Crystal  Space group  System  Method  Volume [Å³/atom]  measured
K2NiF4-type Ca2GeO4  I4/mmm  at 10 GPa  DFT (PBEsol)  11  Ca2GeO4 (Pnma) at ambient pressure: volume = 14.46 Å³/atom (295 K, diffraction)
TiBr2 (titanium dibromide)  Fm-3m  -  DFT (r2SCAN)  25  -